Calculated properties

* ordered CsZn1.5Cd2.5PAs2 (space group Fmm2, No. 42): hybrid DFT (HSE06) V/N 26.0 Å³ per atom
* Sc3SbSTe5 (space group R3m, No. 160): r2SCAN+D3(BJ) V/N 29.1 Å³ per atom
* Nb4Pb3 (space group I4/mmm): DFT (r2SCAN) V/N 21.2 Å³ per atom
* ordered Mg2Sc3Hf0.5Zr0.5 (space group I4/mmm, No. 139), -2% isotropic strain within the (001) plane: PET-MAD-S 1.6 (machine-learned potential) V/N 23.3 Å³ per atom
* ilmenite NiTiO3 (space group R-3): DFT (r2SCAN) V/N 10.0 Å³ per atom [measured: volume 10.08 Å³/atom (diffraction)]
* PdNiPt2Ge2 (space group P-4m2, No. 115): MACE-MPA-0 (machine-learned potential) V/N 14.8 Å³ per atom
* Ti3Sn (space group Pm-3m): DFT-PBEsol V/N 17.4 Å³ per atom
* Ge (space group P43212), +1.5% biaxial strain in the (100) plane: GFN1-xTB (tight binding) V/N 22.9 Å³ per atom [measured: unstrained Ge (P43212): volume 20.45 Å³/atom (diffraction)]
* Nb2V3Mo (space group R-3m), -1% biaxial strain in the (0001) plane: PET-OMAD-S (machine-learned potential) V/N 15.0 Å³ per atom
* CoTe (space group I4/m, No. 87): DFT-PBEsol V/N 18.6 Å³ per atom
* HfZr4In (space group P4/mmm): rMS-RPBEl V/N 22.8 Å³ per atom
* Nb5CN4 (space group R-3m, No. 166), P = 20 GPa: DFT (r2SCAN) V/N 10.3 Å³ per atom
* Pt2Ru5Si2Ge2 (space group P3m1, No. 156), P = 20 GPa: MACE-MPA-0 (machine-learned potential) V/N 13.7 Å³ per atom
* Al4PbBaS8 (space group P422, No. 89), -1.5% isotropic strain within the (100) plane: DFT-PBEsol V/N 23.2 Å³ per atom
* FePd6Ni2 (space group Fmmm), -1.2% biaxial strain in the (001) plane: PET-OMat-S (machine-learned potential) V/N 13.9 Å³ per atom
* CuPd2La2 (space group C2/m, No. 12): DFT (r2SCAN) V/N 23.3 Å³ per atom